RPBE run on hexagonal KZnBi(11-22) surface (P-6m2) finished: ionization potential (IP) = 3.57 eV
r²SCAN+rVV10 run on tetragonal Ag2CuSbSe4(1 0 1) surface (I-42m) finished: γ_surf = 0.38 J/m²
r²SCAN0 run on triclinic PbZr15O32 (P1) finished: calculated bandgap energy = 5.36 eV
a learned potential, Reuss's bound at 300 K, on a structure that the potential relaxed and DFT didn't run on D88 Ti5Si3 finished: Reuss bulk modulus at room temperature from a machine-learning interatomic potential = 139.2 GPa [measured: bulk modulus = 140 GPa (single crystal, Hill average of elastic constants measured by resonance)]
DFT-r2SCAN run on NbB3 (C2/c), dilute Sb solute finished: Sb solution energy E_sol = 4.96 eV, enthalpy of solution of Sb at saturation = 4.96 eV, change in crystal volume on incorporating a single antimony impurity = 7.6 Å3
DFT-PBEsol run on orthorhombic Y2Si(0 1 1) surface (Cmcm) finished: γ_surf = 1.11 J/m²
DFT-r2SCAN run on rhombohedral Ba2Nb15O32(01-12) surface (R-3) (remark: perhaps lowered by a distortion) finished: γ_surf = 1.13 J/m²
rev-vdW-DF2 run on monoclinic Nb(NS2)8(AsF6)7F6 (C2/m) finished: V/N = 16.0 Å^3/atom